Computed values

According to DD-r2SCANH with spin-orbit coupling, rhombohedral AgZn4Te4Br (R3m, no. 160) has a DD-r²SCANH direct–fundamental gap difference E_g,dir − E_g of 0.00 eV.

At the r2SCAN level, cubic calcium gallium titanium oxide Ca3Ga2Ti3O12 (Ia-3d, no. 230) shows a volume of 12.1 Å³/atom.

According to PBEsol, CsNaLi3Cl5 (Pm) (remark: without LO-TO splitting) has a maximum zone-center phonon frequency (no LO-TO splitting) of 405 cm-1.

At the r2SCAN+rVV10 level, orthorhombic Li2GeTe2 (Pmn21, no. 31) shows a static ε_r of 48.8.

According to r2SCAN+rVV10, hexagonal zinc telluride ZnTe (P6422, no. 181) has a static ε_r of 16.2. Experiment gives ZnTe (cubic, F-43m) a static permittivity of 10.4 (300 K).

At the r2SCAN+rVV10 level, rhombohedral ordered GeTe0.75Se0.25 (R3m, no. 160) shows a formation energy from the elements of -0.07 eV atom⁻¹.

At the r2SCAN level, orthorhombic ZnGaON (Pmc21, no. 26) shows a calculated electronic band gap of 0.80 eV.

At the r2SCAN level, orthorhombic intermetallic SrNiSn4 (Cmcm, no. 63) shows a transport spin polarization (negative if minority spins dominate) of 0.0 %, a lowest intraband plasma frequency over all polarization directions of 4.47 eV, an ω_p (maximum over directions) of 4.88 eV, a resistivity × mean free path (ρλ) of 15.4 10⁻¹⁶ Ω m², a minimum ρλ over the transport axes of 14.3 10⁻¹⁶ Ω m² and a worst-axis ρλ product of 16.3 10⁻¹⁶ Ω m².

According to r2SCAN, trigonal strontium aluminum technetium oxide SrAlTcO6 (P312, no. 149) has an optical permittivity ε_opt of 4.47, a minimum optical vibrational frequency of 79 cm-1, an ω_max(Γ) with LO–TO splitting of 791 cm-1 and a width of the range with a negative dielectric constant within the 770–1250 cm⁻¹ window of 1 cm-1.

According to rev-vdW-DF2, triclinic MoTe3SeI (P-1, no. 2) has a theoretical density of 6.11 g/cm3 and an energy relative to competing phases of 29 meV atom⁻¹.

According to the Bethe-Salpeter equation (on r2SCAN's bands), GaSeBr (P21/c) has an exciton singlet–triplet splitting of 199.8 meV, an E_b^BSE (lowest singlet exciton) of 0.300 eV and an energy offset ΔE of the lowest optically bright exciton from the lowest singlet state of 35 meV.

According to r2SCAN, BaS3 (P-421m) has an optical permittivity ε_opt of 5.61.

According to r2SCAN+rVV10, ZrSi (Fm-3m) has a volume of 19.6 Å³/atom. When ZrSi (Cmcm) is measured, the volume is 17.49 Å³/atom (diffraction).

According to r2SCAN+rVV10, tetragonal sodium indium bromide Na2InBr3 (P4/nmm, no. 129) has a formation energy from the elements of -1.41 eV atom⁻¹.

At the r2SCAN, static, by perturbation theory level, InBP2O8 (I-4) shows a powder-averaged static SHG coefficient of 1.63 pm/V and a largest static nonlinear optical coefficient d for parallel polarisations of 2.22 pm/V.

At the r2SCAN+rVV10 level, monoclinic cesium platinum bromide CsPtBr3 (C2/m, no. 12) shows a net magnetic moment μ of 0.00 μB per atom.

According to r2SCAN, orthorhombic lanthanum ruthenium germanide La3Ru2Ge3 (Cmcm, no. 63) has an RMS Fermi velocity v_F,rms of 2.10 10⁵ m/s.

At the PBEsol level, tetragonal intermetallic PrPd5Zn2 (I4/mmm, no. 139) shows a compression modulus of 143 GPa.

At the r2SCAN+rVV10 level, Pb(OH)2 (C2/c) shows a volume of 12.0 Å³/atom.

At the r2SCAN level, alpha-OsP4 shows a theoretical density of 6.72 g/cm3 and an E_coh per atom of 4.78 eV atom⁻¹. In experiments on OsP4 (P21/c), the density is 6.78 g/cm³ (r (CdP4 type), 298 K, X-ray density).

According to HSE06, trigonal Ca2Ga2O2Se3 (P-3m1, no. 164) has a calculated minimum direct band gap of 0.64 eV.

According to r2SCAN, AlB2-type CrB2 has a net magnetic moment μ of 0.00 μB per atom.

At the r2SCAN level, KNa2B3O6 (P1) (remark: without LO-TO splitting) shows a maximum zone-center phonon frequency (no LO-TO splitting) of 1569 cm-1.

At the r2SCAN+U level, orthorhombic NiFeOF3 (Amm2, no. 38) shows a net magnetic moment μ of 0.00 μB per atom.

At the HSE06 level, hexagonal W2KrS4 (P-6m2, no. 187) shows a calculated electronic band gap of 2.24 eV.

At the r2SCAN+rVV10 level, tetragonal intermetallic BaAuIn3 (I4mm, no. 107) shows a transport spin polarization (negative if minority spins dominate) of 0.0 %, an RMS Fermi velocity v_F,rms of 8.75 10⁵ m/s, a lowest intraband plasma frequency over all polarization directions of 4.64 eV, a resistivity × mean free path (ρλ) of 16.1 10⁻¹⁶ Ω m², a minimum ρλ over the transport axes of 14.2 10⁻¹⁶ Ω m² and a worst-axis ρλ product of 21.7 10⁻¹⁶ Ω m².

According to r2SCAN, cubic zinc sulfide ZnS2 (Pa-3, no. 205) has a net magnetic moment μ of 0.00 μB per atom.

According to r2SCAN, AlSiTe3 (R-3) has a theoretical density of 4.78 g/cm3 and an E_coh per atom of 3.35 eV atom⁻¹.

At the r2SCAN level, MgCuAl (Cmcm) shows an energy width of the hyperbolic regime of 0.00 eV, a chroma √(a*² + b*²) of 1, a CIE 1976 lightness (L*) of 89, an a* (+ red, − green) of 0.00, a b* value of 1 and a minimum principal-axis plasma energy ħω_p,min of 3.98 eV.

According to HSE06, monoclinic BeCN2 (Pc, no. 7) has a calculated electronic band gap of 3.03 eV.

According to r2SCAN+rVV10, Ag3PO4 (P-43n) has a formation energy from the elements of -1.24 eV atom⁻¹. Experiment gives Ag3PO4 (P-43n) a formation enthalpy of -988.31 kJ/mol.

According to r2SCAN, triclinic lutetium titanium oxide Lu2TiO5 (P-1, no. 2) has a net magnetic moment μ of 0.00 μB per atom.